Calculated properties

InGaAl4As6 (space group P2)
functional: PBE0
calculated widest DOS gap near the Fermi level E$_F$: 2.756 eV
calculated ε(lowest unoccupied) − ε(highest occupied): 2.756 eV

Bi$_2$Sb$_2$STe$_5$ (space group P1), Va$_\text{Te}^{×}$ defect (site 5 of 5), 30-atom cell
functional: HSE06@PBE
calculated widest DOS gap near the Fermi level E$_F$: 0.449 eV
calculated ε(lowest unoccupied) − ε(highest occupied): 0.449 eV

Zn$_3$CdS$_4$ (space group P$\bar{4}$3m), Hg$_\text{Zn}$ defect, 1 in 12
functional: PBE0@PBE
calculated widest DOS gap near the Fermi level E$_F$: 3.193 eV
calculated ε(lowest unoccupied) − ε(highest occupied): 3.193 eV
experiment: Cd0.25Zn0.75S (alloy, P63mc): band gap 3.2 eV (film, optical absorption)

Ca$_2$SiCO$_6$ (space group R32)
functional: PBE+D3(BJ)
calculated widest DOS gap near the Fermi level E$_F$: 3.725 eV
calculated ε(lowest unoccupied) − ε(highest occupied): 3.725 eV

2H-SiC, Li$_\text{i}^{×}$ defect, under +1.5% of biaxial strain in the (0001) plane, 36-atom cell
functional: GFN1-xTB (tight binding)
calculated widest DOS gap near the Fermi level E$_F$: 2.494 eV
calculated ε(lowest unoccupied) − ε(highest occupied): 0.000 eV
experiment: undoped SiC (2H, P63mc): band gap 3.2 eV

Mo$_3$WSe$_8$ (space group P$\bar{6}$m2)
functional: rev-vdW-DF2
calculated widest DOS gap near the Fermi level E$_F$: 0.816 eV
calculated ε(lowest unoccupied) − ε(highest occupied): 0.816 eV

Sn$_3$Zr$_3$N$_8$ (space group R$\bar{3}$m), Va$_\text{Zr}^{×}$ defect (6-fold site), 28-atom cell
functional: PBE0
calculated widest DOS gap near the Fermi level E$_F$: 1.678 eV
calculated ε(lowest unoccupied) − ε(highest occupied): 0.000 eV
net spin magnetisation per cell: 4 Bohr magnetons
maximum site-projected spin moment: 0.428 Bohr magnetons

Al$_2$InScN$_4$ (space group P2/m), In$_\text{Al}^{×}$ defect (site 1 of 2), 32-atom cell
functional: PBE
calculated widest DOS gap near the Fermi level E$_F$: 1.693 eV
calculated ε(lowest unoccupied) − ε(highest occupied): 1.693 eV

Be$_4$Se$_3$S (space group P$\bar{4}$3m)
functional: HSE03
calculated widest DOS gap near the Fermi level E$_F$: 3.274 eV
calculated ε(lowest unoccupied) − ε(highest occupied): 3.274 eV

ReLiSrBaO$_6$ (space group F$\bar{4}$3m), Tc$_\text{Re}$ defect, 1 in 4
functional: PBE
calculated widest DOS gap near the Fermi level E$_F$: 1.444 eV
calculated ε(lowest unoccupied) − ε(highest occupied): 1.444 eV

ZnCd$_4$MgS$_6$ (space group P3m1), Cu$_\text{i}^{×}$ defect, 36-atom cell
functional: r2SCAN
calculated widest DOS gap near the Fermi level E$_F$: 1.305 eV
calculated ε(lowest unoccupied) − ε(highest occupied): 0.000 eV

HfS$_2$, freestanding sheet
functional: PBE
calculated widest DOS gap near the Fermi level E$_F$: 1.307 eV
calculated ε(lowest unoccupied) − ε(highest occupied): 1.307 eV

WTe$_2$, P$_\text{Te}$ defect in a sheet, 1 in 24
functional: PBEsol
remark: doubtful: the moment doesn't fit the electron count, so bands are partly filled on this k-mesh
calculated widest DOS gap near the Fermi level E$_F$: 1.120 eV
calculated ε(lowest unoccupied) − ε(highest occupied): 0.000 eV

GeSi$_5$N$_8$ (space group Pm), Bi$_\text{Si}$ defect (site 5 of 5), 1 in 15
functional: PBE
calculated widest DOS gap near the Fermi level E$_F$: 1.734 eV
calculated ε(lowest unoccupied) − ε(highest occupied): 0.157 eV

SnSiO$_4$ (space group P$\bar{4}$2$_1$m), Sn$_\text{Si}^{×}$ defect, 24-atom cell
functional: HSE06@PBE
calculated widest DOS gap near the Fermi level E$_F$: 3.838 eV
calculated ε(lowest unoccupied) − ε(highest occupied): 3.838 eV

wurtzite CdSe (space group P6$_3$mc), Va$_\text{Se}^{×}$ defect, 36-atom cell
functional: PBE0@PBE
calculated widest DOS gap near the Fermi level E$_F$: 2.791 eV
calculated ε(lowest unoccupied) − ε(highest occupied): 2.791 eV
experiment: undoped CdSe (P63mc): band gap 1.73 eV (bulk)

Zn$_3$MgO$_4$ (space group Pm), Va$_\text{Mg}^{×}$ defect, 32-atom cell
functional: PBEsol+D3(BJ)
calculated widest DOS gap near the Fermi level E$_F$: 1.438 eV
calculated ε(lowest unoccupied) − ε(highest occupied): 0.000 eV
experiment: Mg0.25Zn0.75O (alloy, wurtzite, P63mc): band gap 3.8 eV (film, 300 K, optical absorption)

6H-ZnS (space group P63mc), neutral S vacancy (site 2 of 3), 36-atom cell
functional: optB88-vdW
calculated widest DOS gap near the Fermi level E$_F$: 1.788 eV
calculated ε(lowest unoccupied) − ε(highest occupied): 1.788 eV
experiment: undoped ZnS (6H, P63mc): band gap 3.84 eV

ferroelectric orthorhombic HfO$_2$
functional: PBE
calculated widest DOS gap near the Fermi level E$_F$: 4.432 eV
calculated ε(lowest unoccupied) − ε(highest occupied): 4.432 eV
experiment: HfO2 (monoclinic, P21/c): band gap 5.8 eV

Zn$_2$SSe (space group P3m1), Br$_\text{S}$ defect, under +1% of biaxial strain in the (0001) plane, 1 in 9
functional: PBEsol+D3
calculated widest DOS gap near the Fermi level E$_F$: 1.452 eV
calculated ε(lowest unoccupied) − ε(highest occupied): 0.000 eV

ZrHfSi$_2$O$_8$ (space group P$\bar{4}$m2)
functional: PBEsol
calculated widest DOS gap near the Fermi level E$_F$: 3.396 eV
calculated ε(lowest unoccupied) − ε(highest occupied): 3.396 eV

SiO$_2$ (space group P1), Va$_\text{O}^{×}$ defect (site 7 of 8), 24-atom cell
functional: r2SCAN
calculated widest DOS gap near the Fermi level E$_F$: 5.576 eV
calculated ε(lowest unoccupied) − ε(highest occupied): 5.576 eV
experiment: undoped SiO2 (phase not stated): band gap 9.0 eV (300 K)

CaSr$_3$HF$_7$ (space group Amm2), Va$_\text{F}^{×}$ defect (site 4 of 5), 24-atom cell
functional: HSE06@PBE
calculated widest DOS gap near the Fermi level E$_F$: 3.820 eV
calculated ε(lowest unoccupied) − ε(highest occupied): 1.260 eV
net spin magnetisation per cell: 1 Bohr magnetons
maximum site-projected spin moment: 0.030 Bohr magnetons

MgZnGe2O6 (space group R3)
functional: HSE06@PBE
calculated widest DOS gap near the Fermi level E$_F$: 4.867 eV
calculated ε(lowest unoccupied) − ε(highest occupied): 4.867 eV